Computed values

- BaCuInSn (space group R3m), on the lattice of BaPdInSn: DFT-PBEsol calculated band gap 0.00 eV
- Cd1 Na2 S1 Te1 (space group #156), strained +3.38% in shear between [1-100] and [0001]: DFT-HSE06 calculated band gap 2.16 eV
- Ca1 Co1 H6 K1 (space group #216): PET-OMat-S+D3(BJ) (machine-learned potential) shear modulus (Hill average) 21.15 GPa, Young's modulus (Hill average) 54.02 GPa, elastic constant C11 72.68 GPa, elastic constant C12 24.31 GPa, elastic constant C44 19.34 GPa, Poisson's ratio (Hill average) 0.277
- Heusler MgNi2In (space group #225): PET-OMat-S (machine-learned potential) energy of formation -0.20 eV per atom
- Na3 O8 P2 Y1 (space group #12): DFT-PBEsol elastic Debye temperature 458.1 K
- Be3 Fe1 (space group #123), under uniaxial strain of -1.6% in the [110] direction: PBEsol+DMFT (remark: not the ground state) calculated band gap 0.00 eV
- ordered Cd0.4Zn0.6Se0.6Te0.4 (space group #160), -1% isotropic strain within the (11-20) plane: DFT-HSE06 calculated band gap 0.93 eV
- Au1 Mg2 Ni1 (space group #225): vdW-DF2 lowest optical phonon at the zone centre (negative if imaginary) 93.29 cm⁻¹
- Au1 Pt2 Y2 (space group #71): PET-OMat-S (machine-learned potential) bulk modulus 108 GPa
- Gd1 O4 V1 (space group #125): DFT-HSE06 volume 12.1 Å³ per atom [experiment: Gd1 O4 V1 (I41/amd): volume = 13.63 Å³/atom (diffraction)]
- 15R-SiC, under uniaxial strain of -0.8% in the [11-20] direction: non-SCC DFTB (tight binding) (remark: without LO-TO splitting) top optical phonon 810 cm⁻¹ [experiment: unstrained SiC (15R, R3m): highest zone-centre phonon = 965 cm⁻¹ (Raman)]
- A15 V3Au (space group Pm-3n), -1.6% biaxial strain in the (110) plane: DFT-r2SCAN lowest optical phonon at the zone centre (negative if imaginary) 79.18 cm⁻¹
- H2CdO2 (space group Cm): DFT-PBEsol volume 9.8 Å³ per atom [experiment: volume = 9.85 Å³/atom (diffraction)]
- ordered MgScMo0.5W0.5O4 (space group #12), under uniaxial strain of +0.75% in the [010] direction: DFT-HSE06 (remark: not the ground state; without LO-TO splitting) top optical phonon 658 cm⁻¹
- ordered K3Au2Br0.5Cl0.5 (space group #139): DFT-HSE06 elastic constant C13 7.68 GPa, elastic constant C33 32.78 GPa, elastic constant C44 6.34 GPa, Poisson's ratio (Hill average) 0.268, longitudinal speed of sound in a polycrystal 2.311 km/s, transverse speed of sound in a polycrystal 1.301 km/s
- Ba3 Bi4 Cu2 Mg2 (space group #164): DFT-r2SCAN (remark: without LO-TO splitting) top optical phonon 239 cm⁻¹